First-principles data

Task: estimate the r2SCAN meta-GGA result for Ni2Cu3Al5 (Cm).
Answer: V/N 13 Å³/atom

As measured, LiNbO3 (R-3) has a volume of 11.26 Å³/atom (diffraction).
Q: What does PET-OMat-S (machine-learned potential) give for ilmenite-type LiNbO3 (R-3)?
A: The V/N is 12 Å³/atom.

Q: What does PET-MAD-S 1.6 (machine-learned potential) give for Ta2Nb2PN3 (C2, monoclinic)?
A: The V/N is 12 Å³/atom.

When PtTe (R-3m) is measured, the volume is 22.65 Å³/atom (diffraction).
Q: What does r2SCAN+D3(BJ) give for PtTe (R-3m, rhombohedral)?
A: The V/N is 23 Å³/atom.